Simulation summary

Q: What does PBEsol give for B2 CsBr?
A: The compression modulus is 16 GPa.
Measurements on it find a bulk modulus of 15.7 GPa (B2 (CsCl-type)).

Task: estimate the HSE06@PBE result for ordered Ba₀.₅Sr₀.₅F₂ (P4/mmm).
Answer: calculated band-gap energy 8.6 eV

Task: estimate the r²SCAN result for K₂NaNi₂O₄ (C2/c).
Answer: maximum local spin moment 0.630 μB

Q: What does PET-OMat-S (machine-learned potential) give for C (Fd-3m) (remark: without LO-TO splitting)?
A: The maximum zone-center phonon frequency (no LO-TO splitting) is 1244 cm⁻¹.
As measured, C (Fd-3m) has a highest zone-centre phonon of 1332 cm⁻¹ (diamond, single crystal, T2g, Raman).

Task: estimate the r²SCAN result for mawbyite (H₂PbFe₂As₂O₁₀) (antiferromagnetic order between adjacent (110) planes).
Answer: maximum local spin moment 3.883 μB

Q: What does PBEsol give for hcp Ni (at p = 4.5 GPa)?
A: The cell volume per atom is 10 Å^3/atom.
In experiments on Ni (Fm-3m) at ambient pressure, the volume is 10.94 Å³/atom (diffraction).

Q: What does LDA give for ordered Zn₃As₁.₅P₀.₅ (R3̄m)?
A: The calculated band-gap energy is 0.0 eV.

Q: What does PBE give for BaNi2GeSi (I4mm)?
A: The a is 4.177 Å, the length of lattice vector c is 11.61 Å, the density ρ is 5.825 g/cm3 and the average distance from each atom to its closest neighbor is 2.540 Å.

Q: What does PBE+D3(BJ) give for CuAu-I ordered In₀.₅Ga₀.₅As (P4̄m2) (uniaxial strain ∥ [110]: +1.5%)?
A: The lowest optical phonon frequency at Γ (imaginary shown as negative) is 56.72 cm⁻¹.

Q: What does PBEsol give for TlInS2-III (P63/mmc)?
A: The arithmetic mean of the Voigt and Reuss shear moduli is 25.16 GPa, the Young's modulus (Voigt–Reuss–Hill average) is 65.36 GPa, the C11 is 89.24 GPa, the C12 is 39.57 GPa, the C13 is 36.01 GPa and the C33 is 85.48 GPa.

Task: estimate the PET-OMAD-S (machine-learned potential) result for zinc-blende CuBr ((001) in-plane biaxial strain of +3%).
Answer: strain energy Es 3.097 meV per atom and average in-plane stress (tensile positive) 0.813 GPa

Task: estimate the PBEsol+D3 result for ferroelectric NaNO₂ (uniaxial strain ∥ [010]: -1%).
Answer: electron effective mass 2.76 m_e